DFT results

In experiments on In0.5Ga0.5N (alloy, wurtzite, P63mc), the band gap is 1.75 eV (film, 295 K, optical absorption).
Q: What does PBE give for the (11-20) face of InGaN2 in R-3m, no. 166 (6.3 Å film)?
A: The computed VBM–CBM gap is 0.00 eV.

Task: estimate the r²SCAN+D3(BJ)-ATM result for a neutral C interstitial in Ta2WMoP4 in Amm2 (24-atom cell, from the pure elements) (remark: doubtful: it includes the strain energy of another functional's geometry).
Answer: E_form 3.50 eV

Task: estimate the revPBE result for TiBiFeRuO6 in R3, no. 146.
Answer: near-Fermi-level density of states (DOS, window half-width ≈ 0.4 eV) 0.540 states/eV per atom, near-EF spin polarization -54.02 % and largest local spin magnetic moment μ_spin 3.432 μB

Q: What does PBE give for Cd3ZnSe4 in Pmm2?
A: The effective mass of electrons is 0.06 m0.